[r2SCAN+rVV10] CsRbEu2Sb2 in P4mm: saturation magnetization = 0.62 T
[r2SCAN+U] LaMnO₆RuSr in Pc: saturation magnetization = 0.18 T
[DFT-r2SCAN] CsGdO₈Te₃ in R3̄: saturation magnetization = 0.36 T
[DFT-r2SCAN] Ce₂Co₅Fe₁₂ in R3̄m: saturation magnetization = 1.70 T, P(E_F) = -69 %
[r2SCAN+U] Mn3Cr(PO4)6 in R3: saturation magnetization = 0.26 T
[DFT-r2SCAN] MnPTa in P2₁/m: saturation magnetization = 0.18 T, P(E_F) = 15 %
[DFT-r2SCAN] HfCo4Pd in F-43m: saturation magnetization = 0.95 T, P(E_F) = -64 %
[DFT-r2SCAN] InMn₂Zr₂ in Cmmm: saturation magnetization = 0.91 T, P(E_F) = -2 %
[r2SCAN+U] ZnFe5O8 in I-4m2: saturation magnetization = 1.23 T [measured: Zn0.5Fe2.5O4 (alloy, spinel, Fd-3m): saturation moment per atom 0.829 μB]
[DFT-r2SCAN] InSc₂Zr in P4/mmm: saturation magnetization = 0.30 T, P(E_F) = 12 %
[r2SCAN+rVV10] C₁₂H₈Br₂CoN₄ in Pnnm: saturation magnetization = 0.099 T
[r2SCAN+U] Ag₃NiO₈P₂ in C2/m: saturation magnetization = 0.073 T, P(E_F) = 73 %
[DFT-r2SCAN] FeN₃Np₂ in Immm: saturation magnetization = 0.66 T, P(E_F) = 71 %
[DFT-r2SCAN] Al₂CrMn in P4mm: saturation magnetization = 0.15 T, P(E_F) = 35 %
[DFT-r2SCAN] Cs4Pa3UO12 in Im-3m: saturation magnetization = 0.034 T
[r2SCAN+U] CrF₆Rb₂ in Fm3̄m: saturation magnetization = 0.15 T
[DFT-r2SCAN] Laves phase U2Fe3Ge in P63/mmc: saturation magnetization = 0.25 T, P(E_F) = -44 % [measured: saturation moment per atom 0.1667 μB (2 K, magnetisation)]
[r2SCAN+U] Rb3Li2VF8 in P-3m1: saturation magnetization = 0.11 T
[DFT-r2SCAN] CNTi₆Zn₂ in Fm3̄m: saturation magnetization = 0.046 T, P(E_F) = 0.0 %
[DFT-r2SCAN] Ir₄RhV₅ in P4/mmm: saturation magnetization = 0.23 T, P(E_F) = 0.0 %
[DFT-r2SCAN] NiPt3 in Imm2: saturation magnetization = 0.37 T, P(E_F) = -28 %
[DFT-r2SCAN] InLa₄Pt in F4̄3m: saturation magnetization = 0.060 T, P(E_F) = 23 %
[DFT-r2SCAN] CeSi₅ in Immm: saturation magnetization = 0.029 T, P(E_F) = 6 %
[r2SCAN+U] FrMnF4·2H2O in C2/c: saturation magnetization = 0.29 T